DFT results

Crystal; Space group; Case; Functional; Remark; Result; expt.
BiCoO₆Te; P3̄1c; (0001) facet, no spin; r²SCAN; -; ionization energy 4.71 eV; -
La₃Fe₂Sb₆ (lanthanum iron antimonide); P2/c; -; r²SCAN; -; "mass density 6.92 g/cc; atomization energy per atom 4.11 eV/atom; N(EF) 0.284 per eV per atom"; -
K₂S₃SbSe₂V; Ama2; (120) facet; the study of adsorption in HSE06 (starting from r²SCAN+rVV10's structures); -; E_ads(H) from HSE06 -0.21 eV; -
CaInTe₂ (calcium indium telluride); P4/mmm; (001) facet; r²SCAN; on the CaTe side of (001), O next to Ca, H to Te; "activation barrier Ea for dissociative adsorption of H₂O(g) calculated with the r2SCAN functional 0.90 eV; kinetic barrier to dissociation of surface-bound H₂O with the r2SCAN meta-GGA 1.61 eV; ETS for H₂O dissociation in r2SCAN 0.9 eV; final-state energy for H₂O dissociation onto adjacent sites (r2SCAN) 0.82 eV"; -
Ni-Be compound Ni₃Be₂; I4/mmm; (001) facet; PET-MAD, on structures that it relaxed and DFT didn't; on the second side of (001), nearest to Ni; "Ea(H₂O(g) dissociative adsorption, MLIP//MLIP) 0.01 eV; MLIP activation barrier Ea for dissociation of adsorbed H₂O at MLIP-optimized geometries 0.64 eV; energy of the H₂O dissociation transition state, optimised and evaluated with a machine-learned interatomic potential 0.01 eV; co-adsorption energy of neighbouring H₂O fragments from a machine-learning interatomic potential at its own optimised geometries -1.23 eV"; -
Ge₅N₁₀O₆Re₄Zn₃; Cm; -; r²SCAN; -; "shear elastic modulus 120 GPa; modulus of elasticity 309 GPa"; -
Nd-Pt-In compound NdPt₄In; F4̄3m; -; r²SCAN; -; E_f -0.88 eV/atom; -
Ti8Ga2C4Bi3; R3m; -; r²SCAN; -; "mass density 6.65 g/cc; energy relative to competing phases 21 meV per atom; atomization energy per atom 5.42 eV/atom; N(EF) 0.30 per eV per atom"; -
V₃O (vanadium oxide); P4/nmm; -; r²SCAN; -; "mass density 6.07 g/cc; energy relative to competing phases 27 meV per atom; atomization energy per atom 5.35 eV/atom; N(EF) 0.55 per eV per atom"; -
CaPt2In7; I4/mmm; -; r²SCAN; -; "shear elastic modulus 33 GPa; modulus of elasticity 86 GPa"; -
BGaGe₁₁Mn₁₁O₃₆; P1; -; HSE06; -; calculated energy gap 2.59 eV; -
Cd3SiO4F2; Cmc21; -; HSE06; -; "calculated min. direct gap 2.93 eV; bandgap calculated with spin–orbit coupling (SOC) 2.91 eV; mass density 6.10 g/cc; energy relative to competing phases 40 meV per atom"; -
vanadyl molybdate; P4/n; -; r²SCAN+rVV10; -; "mass density 4.22 g/cc; energy relative to competing phases 4 meV per atom; atomization energy per atom 5.94 eV/atom"; -
MgCdPtO4; P1; -; r²SCAN; -; mean atomic volume 12.2 Å3/atom; -
Ca2Sb2O7; Imma; interstitial H; the study of a defect (r²SCAN, against HSE06's band edges, with one trapped carrier's self-interaction removed); -; mid-gap defect formation energy in the most favourable chemical-potential limit -0.12 eV; -
Ti₂V₂Au₆N₃ (titanium vanadium gold nitride); R3̄m; -; r²SCAN; -; bulk modulus B 179 GPa; -
CoN₂Si; Pna2₁; -; r²SCAN+rVV10; -; E_f -0.76 eV/atom; -
Lu₄Hf₃O₁₂ (lutetium hafnium oxide); P1̄; -; HSE06; -; calculated energy gap 6.14 eV; -
AgAsS₂; R3̄; -; r²SCAN+rVV10; -; mean atomic volume 22.7 Å3/atom; volume = 21.44 Å³/atom (diffraction)
NH4CdCl3-type strontium hafnium selenide; -; (100) facet; r²SCAN+rVV10; -; ionization energy 6.02 eV; -
cation-ordered orthorhombic zinc titanium nitride; -; (120) facet; r²SCAN+rVV10; -; surface formation energy 1.97 J/m²; -
CsCuSc₂S₄ (cesium copper scandium sulfide); P2/m; -; r²SCAN+rVV10; -; bulk modulus B 64 GPa; -
barium platinate; P6₃cm; -; r²SCAN; -; "shear elastic modulus 39 GPa; modulus of elasticity 100 GPa"; -
Sr4Ti3Nb2O15; R-3m; -; r²SCAN; -; "mass density 5.04 g/cc; energy relative to competing phases 31 meV per atom; atomization energy per atom 6.50 eV/atom"; -
ScCuSb (scandium copper antimonide); F4̄3m; elements: metals; r²SCAN; -; lowest antisite pair formation energy 2.66 eV; -
Ir₉O (iridium oxide); Pmmn; -; r²SCAN; -; mean atomic volume 14.4 Å3/atom; -
MgScInS4; Imma; (001) surface; r²SCAN+rVV10; may be polar; surface formation energy 0.91 J/m²; -
Sr₃Ir₂O₉ (strontium iridium oxide); R3̄; -; r²SCAN; -; "shear elastic modulus 19.8 GPa; modulus of elasticity 54.8 GPa"; -
CuV4O10; C2/m; -; r²SCAN; the magnetic order is undecided; "largest atom-resolved magnetic moment 0.28 μ_B; saturation magnetization 0.00 T; Fermi-level spin polarization magnitude 0.00 %; energy advantage of parallel spin alignment over the best alternative arrangement -1 meV per magnetic atom"; -
RuP; Pnma; (011) surface; r²SCAN; on (011), next to P and Ru; activation barrier Ea for dissociative adsorption of H₂(g) calculated with the r2SCAN functional 0.12 eV; -
PaTaC₂ (protactinium tantalum carbide); Pnma; -; r²SCAN; -; calculated energy gap 0.00 eV; -
Ba₂Ru₇O₁₈ (barium ruthenium oxide); P1̄; -; r²SCAN; -; bulk modulus B 134 GPa; -